First-principles data

tetragonal ordered Ge0.5Si0.5O2 (P-421m), +1.5% uniaxial deformation along [001]; DFT (PBEsol); lattice constant a: 4.284 Å; lattice constant c: 5.665 Å; density: 5.261 g/cm³; mean distance to the nearest neighbour: 1.806 Å; shortest distance from O to its first shell of neighbours: 1.790 Å; longest distance from O to its first shell of neighbours: 1.894 Å
Sb4SeTe5 (R-3m), -1.5% biaxial strain in the (001) plane; PBE+D3(BJ); lattice constant a: 4.169 Å; lattice constant c: 60.03 Å; density: 6.640 g/cm³; mean distance to the nearest neighbour: 2.998 Å; shortest distance from Te to its first shell of neighbours: 2.981 Å; longest distance from Te to its first shell of neighbours: 3.133 Å
ScGe2SbTe5 (P3m1); rev-vdW-DF2; lattice constant a: 4.215 Å; lattice constant c: 17.05 Å; density: 6.015 g/cm³; mean distance to the nearest neighbour: 2.932 Å
monoclinic ordered Ga0.2Al0.8As (Cm), -1% uniaxial deformation along [001]; r2SCAN meta-GGA; lattice constant a: 13.30 Å; lattice constant b: 4.023 Å; lattice constant c: 9.730 Å; density: 4.038 g/cm³; mean distance to the nearest neighbour: 2.444 Å; shortest distance from As to its first shell of neighbours: 2.442 Å
SnGe2SiO8 (Pm); DFT (PBEsol); lattice constant a: 4.440 Å; lattice constant b: 2.923 Å; lattice constant c: 8.956 Å; density: 6.002 g/cm³; mean distance to the nearest neighbour: 1.866 Å; β of the conventional cell: 90.63 °
Ag3Hg (Pm-3m); DFT (PBEsol); lattice constant a: 4.129 Å; density: 12.36 g/cm³; mean distance to the nearest neighbour: 2.920 Å [lab value: Ag3Hg (luanheite): density 12.57 g/cm³ (from X-ray cell)]
rhombohedral Sr2N (R-3m), +2.4% uniaxial deformation along [0001]; DFT (PBEsol); lattice constant a: 3.787 Å; lattice constant c: 21.17 Å; density: 3.585 g/cm³; mean distance to the nearest neighbour: 2.579 Å; shortest distance from Sr to its first shell of neighbours: 2.579 Å; longest distance from Sr to its first shell of neighbours: 2.579 Å [lab value: unstrained Sr2N (R-3m): a = 3.85 Å, density 3.547 g/cm³ (X-ray)]
tetragonal LuTaO4 (P-4m2); DFT (PBEsol); lattice constant a: 3.538 Å; lattice constant c: 5.297 Å; density: 10.51 g/cm³; mean distance to the nearest neighbour: 2.073 Å [lab value: LuTaO4 (phase not stated): density 9.75 g/cm³]
hexagonal NdFeNi4 (P-6m2), 8 GPa; DFT (PBEsol); lattice constant a: 4.787 Å; lattice constant c: 3.865 Å; density: 9.413 g/cm³; mean distance to the nearest neighbour: 2.441 Å; shortest distance from Ni to its first shell of neighbours: 2.376 Å; longest distance from Ni to its first shell of neighbours: 2.394 Å
CsNa3Mn2F12 (P-4m2); PBE+U; lattice constant a: 5.871 Å; lattice constant c: 8.151 Å
orthorhombic BiSbO2Te2 (Cmmm), 6 GPa; DFT (PBE); lattice constant a: 7.242 Å; lattice constant b: 11.56 Å; lattice constant c: 3.251 Å; density: 7.539 g/cm³; mean distance to the nearest neighbour: 2.417 Å; shortest distance from O to its first shell of neighbours: 2.120 Å
trigonal CV2 (P-3m1), +0.75% biaxial strain parallel to (0001); DFT (PBEsol); lattice constant a: 2.881 Å; lattice constant c: 4.463 Å; density: 5.895 g/cm³; mean distance to the nearest neighbour: 2.010 Å; shortest distance from C to its first shell of neighbours: 2.010 Å; longest distance from C to its first shell of neighbours: 2.010 Å [lab value: unstrained CV2 (Mo2C type, P-3m1): density 5.75 g/cm³ (x-ray); unstrained CV2 (Mo2C type, pseudohexagonal, P-3m1): a = 2.906, c = 4.597 Å]
cubic Si4GeC3 (P-43m); DFT (PBE); lattice constant a: 4.685 Å; density: 3.569 g/cm³; mean distance to the nearest neighbour: 2.004 Å; shortest distance from C to its first shell of neighbours: 1.974 Å; longest distance from C to its first shell of neighbours: 1.974 Å
tetragonal PbAl2HfO6 (P4/mmm), 2 GPa; DFT (PBEsol); lattice constant a: 3.675 Å; lattice constant c: 7.416 Å; density: 8.881 g/cm³; mean distance to the nearest neighbour: 1.977 Å; shortest distance from Hf to its first shell of neighbours: 2.424 Å; longest distance from Hf to its first shell of neighbours: 2.599 Å
tetragonal SrZn2Ge2 (I4/mmm), +2% biaxial strain parallel to (001); r2SCAN meta-GGA; lattice constant a: 4.474 Å; lattice constant c: 10.38 Å; density: 5.813 g/cm³; mean distance to the nearest neighbour: 2.733 Å; shortest distance from Sr to its first shell of neighbours: 3.406 Å; longest distance from Sr to its first shell of neighbours: 3.426 Å [lab value: unstrained SrZn2Ge2 (I4/mmm): a = 4.391, c = 10.632 Å (powder XRD)]
tetragonal Pb3ZrTi2O9 (P4mm), -0.5% uniaxial deformation along [001]; DFT-LDA; lattice constant a: 3.934 Å; lattice constant c: 12.30 Å; density: 8.307 g/cm³; mean distance to the nearest neighbour: 2.038 Å; shortest distance from O to its first shell of neighbours: 1.772 Å; longest distance from O to its first shell of neighbours: 2.150 Å